Computed values

With rVV10, we obtain for a neutral Se vacancy in Fe2SSe [P4mm] (32-atom cell) (remark: doubtful) a density of states within about 0.4 eV of the Fermi level of 0.807 states/eV per atom, a spin polarisation near the Fermi level of -6.35 %, a net spin moment of the cell of 4.12 μB and a largest spin moment on one atom of 1.925 μB.

With TM, we obtain for a neutral In monovacancy (next to 4 P) in tetragonal In5N2P2Sb [#119] (30-atom cell, from the pure elements) (remark: doubtful: it includes the strain energy of another functional's geometry) a formation energy of 2.6 eV.

With HSE12s, we obtain for a neutral Al monovacancy (next to 2 Rh and 6 Ru) in trigonal Ru2RhAl3 [#164] (36-atom cell) a density of states within about 0.4 eV of the Fermi level of 0.383 states/eV per atom.

With rVV10, we obtain for substitutional Cu in trigonal Se (11.1% Cu) a calculated gap between filled and empty levels of 0.000 eV.

With r2SCAN, we obtain for a neutral In-on-Yb antisite defect in C15b YbCu4In (24-atom cell, from the pure elements) (remark: doubtful) a formation energy of 1.5 eV.

Calculations on a neutral F interstitial in Cd6STe5 [P3m1] (36-atom cell, from the pure elements) with HSE06 (remark: doubtful: it includes the strain energy of another functional's geometry) yield a formation energy of -1.4 eV.

With PBEsol, we obtain for a neutral Se monovacancy (site 2 of 3) in monoclinic CdZn5S3Se3 [#8] (36-atom cell, from the pure elements) a formation energy of 3.6 eV.

Calculations on rhombohedral IrPt2AgO6 [#146] with LDA (remark: doubtful: it includes the strain energy of another functional's geometry) yield a formation energy of -0.7 eV/atom.

With LDA, we obtain for the (100) surface of Ag3AsS4 [Pmn21] (3.9 Å film) an ionization energy of 5.7 eV.

With r2SCAN, we obtain for a neutral Sn-on-Au antisite defect in tetragonal NiAuSn4 [#123] (24-atom cell) a density of states within about 0.4 eV of the Fermi level of 0.454 states/eV per atom.

Calculations on the (1 1 0) monoclinic Fe2Ir surface [#12] (10.5 Å film) with r2SCAN yield a density of states within about 0.2 eV of the Fermi level of 0.696 states/eV per atom, a spin polarisation near the Fermi level of -38.86 % and a largest spin moment on one atom of 3.300 μB.

Calculations on AlBPSb [P3m1] with PET-OMAD-S (machine-learned potential) yield a shear modulus (Hill average) of 49.53 GPa, a Young's modulus (Hill average) of 125.0 GPa, an elastic constant C11 of 161.3 GPa, an elastic constant C12 of 57.83 GPa, an elastic constant C13 of 32.48 GPa and an elastic constant C33 of 219.4 GPa.

Calculations on a Bi atom occupying an In lattice site in cubic spinel CdIn2O4 (1 in 8) with HSE06 yield a calculated widest gap near the Fermi level of 1.506 eV and a calculated gap between filled and empty levels of 1.506 eV.

With r2SCAN, we obtain for the (1 0 1) tetragonal ScHf4Rh5 surface [#123] (9.5 Å film) a surface energy of 2.2 J/m2.

Calculations on a neutral Si monovacancy (site 2 of 15) in trigonal SnSi15 [#156] (64-atom cell) with HISS yield a density of states within about 0.4 eV of the Fermi level of 0.059 states/eV per atom.

With BEEF-vdW, we obtain for the (1 0 0) orthorhombic TiAl5 surface [#65] (7.9 Å film) a work function of 4.5 eV.

With HISS, we obtain for the (110) surface of V3W [Fm-3m] (10.6 Å film) a calculated band gap of 0.0 eV.

Calculations on rhombohedral Mg2BiN [#166] with PBEsol yield a bulk modulus of 75 GPa.

With MS-B86bl, we obtain for the (11-20) trigonal BaCu2Se2 surface [#164] (4.2 Å film) a calculated band gap of 1.3 eV. Experimentally, BaCu2Se2 (Pnma) has an optical gap of 1.8 eV (roughly, at room temperature, by optical transmission and diffuse reflectance, on a polycrystal).

Calculations on neutral interstitial B in tetragonal Mg2Au9Zn [#123] (24-atom cell, from the pure elements) with HSE06 (remark: doubtful: it includes the strain energy of another functional's geometry) yield a formation energy of 2.1 eV.

Calculations on a neutral O monovacancy (site 3 of 3) in monoclinic Zn2V3MnO8 [#12] (28-atom cell) with PBEsol yield a mean outward shift of the defect site's first shell of neighbours of -0.224 Å and a largest shift of a host atom of 0.490 Å.

With PBEsol, we obtain for the (1 1 0) Heusler NbNi2Ga surface [#225] (6.3 Å film) a work function of 4.4 eV.

With PBEsol, we obtain for a (100) film of ScNi2B2C (about 8 Å thick (on the ordered crystal's own axes)) a density of states within about 0.2 eV of the Fermi level of 0.570 states/eV per atom.

With r2SCAN, we obtain for half-Heusler LiAlSi a calculated widest gap near the Fermi level of 0.314 eV and a calculated gap between filled and empty levels of 0.314 eV.

Calculations on a (110) film of PdNi4 (about 9 Å thick ({100} on the underlying cubic axes)) with HISS (remark: doubtful: the run may have ended in a false, metastable or unconverged electronic or spin state) yield a density of states within about 0.2 eV of the Fermi level of 0.163 states/eV per atom, a spin polarisation near the Fermi level of 5.49 % and a largest spin moment on one atom of 1.028 μB.

With HISS, we obtain for LiPoO2Br [P21/m] a calculated band gap of 4.8 eV.

Calculations on HfZr3Se4H8 [R3m] with PBEsol yield a shear modulus (Hill average) of 72.41 GPa, a Young's modulus (Hill average) of 178.3 GPa, an elastic constant C11 of 236.1 GPa, an elastic constant C12 of 66.28 GPa, an elastic constant C13 of 37.30 GPa and an elastic constant C33 of 243.6 GPa.

Calculations on a Rb atom occupying a Ba lattice site in tetragonal BaAl2Te4 [#125] (1 in 4) with r2SCAN yield a lattice constant a of 8.680 Å, a lattice constant c of 6.769 Å, a mean distance from the doped site to its 8 nearest neighbours of 3.699 Å and a change in volume per atom of 1.055 %.

Calculations on the (1 0 0) orthorhombic HfCoGe surface [#62] (6.4 Å film) with r2SCAN yield a density of states within about 0.2 eV of the Fermi level of 0.677 states/eV per atom.

Calculations on a neutral La vacancy in LaNi4Au [P-6m2] (36-atom cell) with optB88-vdW (remark: doubtful: the average over energy may be far from the value at the Fermi level itself, and can even change the other way) yield a density of states within about 0.4 eV of the Fermi level of 1.154 states/eV per atom.

Calculations on the (1 1 1) cubic Sc2CrH6 surface [#225] (15.0 Å film) with HSE06 yield a distance between the film's outermost nuclei of 13.24 Å and a shortest distance between two atoms of 1.681 Å.

With PBEsol+DMFT, we obtain for tetragonal YSc2Ni3 [#123] a largest lasting moment of a d shell in the paramagnet of 0.063 μB, a largest instantaneous moment of a d shell of 1.007 μB and a mass enhancement of the quasiparticles of 1.161.